[r2SCAN] MoCo [Pm-3m] (remark: not the ground state): volume per atom = 13.5 Å3/atom
[rVV10] C7H6Cl4N2O2 [Cc], 8 GPa: volume per atom = 10.2 Å3/atom; vs measured: C7H6Cl4N2O2 (Cc) at ambient pressure: volume = 13.28 Å³/atom (295 K, diffraction)
[rev-vdW-DF2] Pd3S5Se [R3], -2% (0001) biaxial strain: volume per atom = 17.4 Å3/atom
[mBEEF] AlPtSr2 [R3m], +2.4% (0001) biaxial strain: volume per atom = 34.9 Å3/atom